First-principles data

[r²SCAN+rVV10] Ti2PdNiZn2In2 (P-4m2, tetragonal): volume = 15.5 Å³/atom
[PET-OMat-S (machine-learned potential)] CsK2Cu3As2 (R-3m), at 4 GPa: volume = 23.6 Å³/atom
[WC] CaPb2SnTe4 (P2/m), +2.4% uniaxial strain along [001]: volume = 32.7 Å³/atom
[HSE06 hybrid DFT] MgScCu4 intermetallic (F-43m, cubic): volume = 14.8 Å³/atom
[MACE-MPA-0 (machine-learned potential)] YAg5As (yttrium silver arsenide) (P4/mmm, tetragonal): volume = 20.9 Å³/atom
[PET-OMat-S (machine-learned potential)] TiIrRuAl6 (P4mm): volume = 18.0 Å³/atom
[PET-MAD-S 1.6 (machine-learned potential)] ordered Sc0.4In0.2Ga0.4N (C2/m, monoclinic): volume = 10.8 Å³/atom
[PBEsol+U] ordered CoPSe0.25S0.75 (R3, rhombohedral): volume = 13.2 Å³/atom
[mBEEF] Rh2ZnIn intermetallic (P4/mmm, tetragonal), +2% (110) biaxial strain: volume = 15.1 Å³/atom
[r²SCAN+D4] CsHgInI6 (cesium mercury indium iodide) (P312, trigonal): volume = 48.6 Å³/atom
[MACE-MPA-0 (machine-learned potential)] AlBiO2 (aluminum bismuth oxide) (C2/m, monoclinic): volume = 14.1 Å³/atom
[rigid-ion Morse (force field)] ordered MgZnSn0.5Si0.5O4 (C2/m, monoclinic): volume = 10.7 Å³/atom
[TM] V2AlC MAX phase (P63/mmc), -1% biaxial strain in the (11-20) plane: volume = 11.6 Å³/atom
[DFT (PBEsol)] ordered Rb0.5K0.5CaAs (P4mm, tetragonal): volume = 33.4 Å³/atom
[DFT (PBEsol)] NaCaAsO4 (I-4, tetragonal): volume = 17.4 Å³/atom [experimental value: NaCaAsO4 (Pnma): volume 14.32 Å³/atom (173 K, diffraction)]
[r2SCAN meta-GGA] NaGaSe2 (P-3m1): volume = 21.5 Å³/atom
[LAK] bismuth oxysulfide (P-3m1, trigonal): volume = 19.2 Å³/atom
[HSE06 hybrid DFT] Tl3BiTe4 (thallium bismuth telluride) (I4/mmm, tetragonal): volume = 33.5 Å³/atom
[DFT (PBEsol)] ordered Ga0.25Al0.75N (P-43m, cubic), pressure: 5 GPa: volume = 10.5 Å³/atom
[r²SCAN+rVV10] chalcopyrite zinc germanium arsenide, pressure: 2 GPa: volume = 21.7 Å³/atom [experimental value: ZnGeAs2 (I-42d) at ambient pressure: volume 22.40 Å³/atom (diffraction)]
[DFT (PBEsol)] Pb4Cd2S3Se3 (C2/m), +2.25% uniaxial strain along [010]: volume = 25.2 Å³/atom
[HSE06 hybrid DFT] MoZr2N (Immm): volume = 16.6 Å³/atom
[optB88-vdW] CaAg4Sb2 (calcium silver antimonide) (R-3m, rhombohedral): volume = 23.0 Å³/atom
[DFT (PBEsol)] SrIrCuZn (R3m): volume = 20.7 Å³/atom